Simulation summary

| compound | space group | case | functional | remark | result | lab value |
|---|---|---|---|---|---|---|
| ScInS2Te | Imm2, #44 | - | HSE06 | - | computed band gap 2.43 eV | - |
| HfSn3S8 | P2/m | - | vdW-DF | doubtful: it includes the strain energy of another functional's geometry | formation energy -0.76 eV/atom | - |
| La2MnVO6 | P4/mmm | - | vdW-DF-cx | doubtful: it includes the strain energy of another functional's geometry | formation energy -3.03 eV/atom | - |
| chalcopyrite BeSiAs2 | - | - | PBE | without LO-TO splitting | highest zone-center phonon frequency 542 cm-1 | - |
| IrPtGa6 | P-6m2, #187 | pressure: 4 GPa | vdW-DF | - | computed band gap 0.00 eV | - |
| PbSnO3 | R32 | - | PBE | - | density 8.102 g/cm³; mean distance to the nearest neighbour 2.178 Å; lattice constant a 5.948 Å; lattice constant c 15.01 Å; mean distance from the Pb site to its 6 nearest neighbours 2.597 Å | PbSnO3 (phase not stated): density 8.1 g/cm³ |
| RbGd2CuSe4 | Cmcm, #63 | - | PBE+U | - | volume 27.5 Å³/atom | volume 26.63 Å³/atom (diffraction) |
| SnSi3C2Ge2 | Cm | - | PBE | - | lattice constant a 12.01 Å; lattice constant b 3.624 Å; lattice constant c 6.362 Å; density 4.519 g/cm³; mean distance to the nearest neighbour 2.087 Å; β of the conventional cell 98.83 ° | - |
| GeSc2Se2Te2 | Imm2 | - | rev-vdW-DF2 | - | formation energy -1.02 eV/atom | - |
| Na3TaNb2O9 | Amm2, #38 | - | MACE-MPA-0 (machine-learned potential) | without LO-TO splitting | highest zone-center phonon frequency 880 cm-1 | - |
| BaSrZrTiO6 | F-43m, #216 | - | PBEsol | doubtful | hole mass (harmonic mean over directions) 1.160 m_e | - |
| V4C | Pm-3m, #221 | - | PBE | - | volume 12.6 Å³/atom | - |
| AlTaO4 | Cmmm, #65 | - | WC | - | hole mass (harmonic mean over directions) 1.657 m_e | - |
| TaNb2V2N5 | R3m | - | WC | - | density of states within about 0.2 eV of the Fermi level 0.640 states/eV per atom | - |
| MoCoSi | F-43m, #216 | (001) in-plane biaxial strain of -3%, no out-of-plane cell relaxation | PBEsol | - | net magnetic moment 0.09 μB/atom | - |
| Sc2InAl2N5 | R-3m | - | LAK | - | volume 10.6 Å³/atom | - |
| HfZrO4 | I41/a | +1.5% shear strain between [110] and [001] | PBE | - | computed band gap 4.32 eV | - |
| NdOBr | Cmme, #67 | under uniaxial strain of +1.5% in the [100] direction, other dimensions fixed | MACE-MPA-0 (machine-learned potential) | - | energy relative to the unstrained cell 2.050 meV/atom; uniaxial stress, positive in tension 2.083 GPa | - |
| SnMoSe4 | - | sheet, +2.4% uniaxial strain in its plane, at right angles to a shortest lattice vector, other dimensions held | LDA | doubtful | energy relative to the unstrained cell 4.148 meV/atom | - |
| FeCoPdAu | Pmmm, #47 | - | PBEsol | - | density 12.71 g/cm³; mean distance to the nearest neighbour 2.673 Å; lattice constant a 3.749 Å; lattice constant b 3.812 Å; lattice constant c 3.824 Å; mean distance from the Au site to its 12 nearest neighbours 2.683 Å | - |
| ordered HfS1.5Se0.5 | - | two-dimensional structure | PBEsol | - | computed band gap 0.75 eV | - |
| tetragonal BaTiO3 | - | +1.2% [001] uniaxial strain | SevenNet-0+D3(BJ) (machine-learned potential) | - | volume 13.2 Å³/atom | unstrained BaTiO3 (P4mm): volume 12.86 Å³/atom (diffraction) |
| Pb2ZrSnO6 | Amm2, #38 | -1% equibiaxial strain in (100) | r2SCAN | - | mean electron effective mass 0.46 m_e | - |
| TiTaRe2 | Pmmm, #47 | - | PBEsol | - | formation energy -0.27 eV/atom | - |
| CdHgS2 | P4/mmm | on the lattice of MgHgS2 | PBE | - | elastic constant C13 68.45 GPa; elastic constant C33 130.3 GPa; elastic constant C44 27.24 GPa | - |
| Y2TaNO8 | Cm, #8 | - | LDA | doubtful: it includes the strain energy of another functional's geometry | formation energy -2.61 eV/atom | - |
| ordered Ga0.5Al1.5O3 | R3, #146 | +3% [0001] uniaxial strain | PBEsol | doubtful | hole mass (harmonic mean over directions) 1.757 m_e | - |
| La2CoAlO6 | P4/mmm | - | rev-vdW-DF2 | - | formation energy -3.03 eV/atom | - |
| InCr2FeO4F4 | - | two-dimensional structure | PBE | not the ground state | net magnetic moment 0.88 μB/atom | - |
| Mg4CdNiO6 | P2/m | - | LDA | - | mean electron effective mass 2.10 m_e | - |
| BaHfO2 | R3m, #160 | - | SevenNet-0 (machine-learned potential) | - | shear modulus (Hill average) 21.13 GPa; Young's modulus (Hill average) 58.20 GPa; elastic constant C11 129.1 GPa; elastic constant C12 98.49 GPa; elastic constant C13 38.50 GPa; elastic constant C33 117.2 GPa | - |
| AlB3N3Sb | Pmm2, #25 | - | PBE+D2 | doubtful: it includes the strain energy of another functional's geometry | formation energy -0.10 eV/atom | - |